At the r²SCAN level, Cs2CaH2F2 (space group I4/mmm) (P = 4 GPa) shows a unit-cell edge length a of 4.398 Å, a c of 14.49 Å, a D_calc of 4.098 g/cm³, a mean nearest-neighbor separation of 2.396 Å, a minimum first-shell coordination distance d_min of Ca of 2.199 Å and a longest Ca–X distance (X = first-shell neighbor) of 2.227 Å.

Experiment gives unstrained Zr3GeO8 (I-42m) a = 5.005, c = 10.55 Å (neutron diffraction). At the r²SCAN level, Zr3GeO8 (space group I-42m) (-1% biaxial strain in the (110) plane) shows a unit-cell edge length a of 5.010 Å, a c of 10.39 Å, a D_calc of 6.041 g/cm³, a mean nearest-neighbor separation of 1.939 Å, a minimum first-shell coordination distance d_min of Ge of 1.769 Å and a longest Ge–X distance (X = first-shell neighbor) of 1.777 Å.

According to r²SCAN, Cs2AgTlF6 (space group Fm-3m) has a unit-cell edge length a of 9.159 Å, a D_calc of 5.983 g/cm³, a mean nearest-neighbor separation of 2.416 Å and an average nearest-neighbor distance around F (CN = 2) of 2.290 Å.

At the r²SCAN level, Cd4SnS5 (space group I4/mmm) shows a unit-cell edge length a of 3.918 Å, a c of 27.47 Å, a D_calc of 5.740 g/cm³, a mean nearest-neighbor separation of 2.707 Å, a minimum first-shell coordination distance d_min of S of 2.690 Å and a longest S–X distance (X = first-shell neighbor) of 2.835 Å.

According to r²SCAN+D3(BJ), ZrSe5 (space group Cmcm) (uniaxially strained by -0.8% along [001]) has a unit-cell edge length a of 3.710 Å, a b lattice parameter of 13.79 Å, a c of 12.24 Å, a D_calc of 5.152 g/cm³, a mean nearest-neighbor separation of 2.543 Å and a minimum first-shell coordination distance d_min of Zr of 2.729 Å.

At the HSE06 level, Zn2GaPN4 (space group I-4) shows a unit-cell edge length a of 4.479 Å, a c of 8.474 Å, a D_calc of 5.617 g/cm³, a mean nearest-neighbor separation of 1.786 Å, a minimum first-shell coordination distance d_min of Ga of 1.930 Å and a longest Ga–X distance (X = first-shell neighbor) of 1.930 Å.

At the r²SCAN level, MgZn3SSe3 (space group P3m1) shows a unit-cell edge length a of 3.996 Å, a c of 13.17 Å, a D_calc of 4.460 g/cm³ and a mean nearest-neighbor separation of 2.424 Å.

At the PBEsol level, Ga2Al4N3As3 (space group Cm) (+1.6% uniaxial strain along [100]) shows a unit-cell edge length a of 13.54 Å, a b lattice parameter of 3.530 Å, a c of 8.402 Å, a D_calc of 4.412 g/cm³, a mean nearest-neighbor separation of 2.087 Å and a minimum first-shell coordination distance d_min of N of 1.876 Å.

At the r²SCAN level, AlB2N3 (space group P3m1) (P = 1.5 GPa) shows a unit-cell edge length a of 2.747 Å, a c of 6.753 Å, a D_calc of 3.409 g/cm³, a mean nearest-neighbor separation of 1.590 Å, a minimum first-shell coordination distance d_min of B of 1.520 Å and a longest B–X distance (X = first-shell neighbor) of 1.673 Å.

According to HSE06, ordered Sc0.5Ga0.5N (space group P2/m) ((100) in-plane biaxial strain of +2.4%) has a unit-cell edge length a of 5.230 Å, a b lattice parameter of 3.165 Å, a c of 7.754 Å, a D_calc of 5.537 g/cm³, a mean nearest-neighbor separation of 2.125 Å and a minimum first-shell coordination distance d_min of Ga of 2.097 Å.

According to HSE06, ordered Mg0.25Hg0.75S (space group P3m1) has a unit-cell edge length a of 4.152 Å, a c of 13.48 Å, a D_calc of 6.225 g/cm³, a mean nearest-neighbor separation of 2.523 Å, a minimum first-shell coordination distance d_min of Mg of 2.462 Å and a longest Mg–X distance (X = first-shell neighbor) of 2.492 Å.

At the r²SCAN level, YCu2Al3 (space group P6/mmm) shows a unit-cell edge length a of 5.311 Å, a c of 4.033 Å, a D_calc of 5.004 g/cm³, a mean nearest-neighbor separation of 2.622 Å, a minimum first-shell coordination distance d_min of Cu of 2.533 Å and a longest Cu–X distance (X = first-shell neighbor) of 2.533 Å.

According to PBEsol, Fe2CuAl3 (space group P4/mmm) has a unit-cell edge length a of 2.899 Å, a c of 8.473 Å, a D_calc of 5.973 g/cm³, a mean nearest-neighbor separation of 2.454 Å, a minimum first-shell coordination distance d_min of Al of 2.417 Å and a longest Al–X distance (X = first-shell neighbor) of 3.071 Å.

In the lab, TiO2 (phase not stated) shows a density of 4.26 g/cm³ (theoretical density). According to PBEsol, TiO2 (space group Pna21) has a unit-cell edge length a of 5.893 Å, a b lattice parameter of 8.333 Å, a c of 5.892 Å, a D_calc of 1.833 g/cm³, a mean nearest-neighbor separation of 1.804 Å and a minimum first-shell coordination distance d_min of O of 1.804 Å.

At the r²SCAN level, ordered In0.5Ga0.5P (space group Cmmm) (P = 3 GPa) shows a unit-cell edge length a of 9.440 Å, a b lattice parameter of 9.928 Å, a c of 3.967 Å, a D_calc of 4.404 g/cm³, a mean nearest-neighbor separation of 2.382 Å and a minimum first-shell coordination distance d_min of In of 2.477 Å.

At the r²SCAN level, BeZn3Te4 (space group I-42m) ((001) in-plane biaxial strain of -1%) shows a unit-cell edge length a of 5.942 Å, a c of 12.10 Å, a D_calc of 5.564 g/cm³, a mean nearest-neighbor separation of 2.526 Å, a minimum first-shell coordination distance d_min of Te of 2.461 Å and a longest Te–X distance (X = first-shell neighbor) of 2.644 Å.

According to PBEsol, Ba2Er2O5 (space group C2/m) ((010) in-plane biaxial strain of +2.25%) has a unit-cell edge length a of 12.45 Å, a b lattice parameter of 4.135 Å, a c of 7.144 Å, a D_calc of 7.460 g/cm³, a mean nearest-neighbor separation of 2.326 Å and a minimum first-shell coordination distance d_min of O of 2.188 Å.

According to r²SCAN, ZrRh2Cu (space group P4/mmm) has a unit-cell edge length a of 4.010 Å, a c of 3.671 Å, a D_calc of 10.14 g/cm³ and a mean nearest-neighbor separation of 2.718 Å.

According to r²SCAN, HfSn2O6 (space group P-31m) (uniaxially strained by -1.2% along [0001]) has a unit-cell edge length a of 5.273 Å, a c of 4.494 Å, a D_calc of 7.855 g/cm³, a mean nearest-neighbor separation of 2.071 Å, a minimum first-shell coordination distance d_min of Sn of 2.066 Å and a longest Sn–X distance (X = first-shell neighbor) of 2.066 Å.

As measured, CuC4N2H4Cl2 (C2/m) has a = 11.971, b = 6.849, c = 3.701 Å (single crystal, single-crystal X-ray diffraction, on the paper's own axes). According to r²SCAN+D3(BJ), CuC4N2H4Cl2 (space group C2/m) (P = 3 GPa) has a unit-cell edge length a of 11.41 Å, a b lattice parameter of 6.742 Å, a c of 3.503 Å, a D_calc of 2.671 g/cm³, a mean nearest-neighbor separation of 1.371 Å and a minimum first-shell coordination distance d_min of N of 1.333 Å.

According to HSE06, In3Al2P2As3 (space group R3m) ((0001) in-plane biaxial strain of +0.5%) has a unit-cell edge length a of 4.156 Å, a c of 50.70 Å, a D_calc of 4.501 g/cm³, a mean nearest-neighbor separation of 2.503 Å, a minimum first-shell coordination distance d_min of In of 2.549 Å and a longest In–X distance (X = first-shell neighbor) of 2.631 Å.

When Hf2S (P63/mmc) is measured, the density is 11 g/cm³ (x-ray). At the r²SCAN level, Hf2S (space group P-3m1) shows a unit-cell edge length a of 3.420 Å, a c of 5.678 Å, a D_calc of 11.23 g/cm³ and a mean nearest-neighbor separation of 2.584 Å.

Experimentally, unstrained MoS2 (3R, R3m) has a density of 5.0098 g/cm³ (single crystal). Experimentally, unstrained MoS2 (molybdenite-3R, R3m) has a = 3.16, c = 18.45 Å. At the HSE06+D3 level, rhombohedral moly disulfide (uniaxially strained by -1% along [1-100]) shows a unit-cell edge length a of 3.114 Å, a c of 18.68 Å, a D_calc of 5.052 g/cm³, a mean nearest-neighbor separation of 2.373 Å, a minimum first-shell coordination distance d_min of Mo of 2.373 Å and a longest Mo–X distance (X = first-shell neighbor) of 2.382 Å.

Experimentally, Cu3As (hexagonal) has a density of 8 g/cm³. According to HSE06, copper(I) arsenide (Cu3As) (space group Pm-3m) has a unit-cell edge length a of 4.593 Å, a D_calc of 4.550 g/cm³, a mean nearest-neighbor separation of 2.297 Å and an average nearest-neighbor distance around As (CN = 6) of 2.297 Å.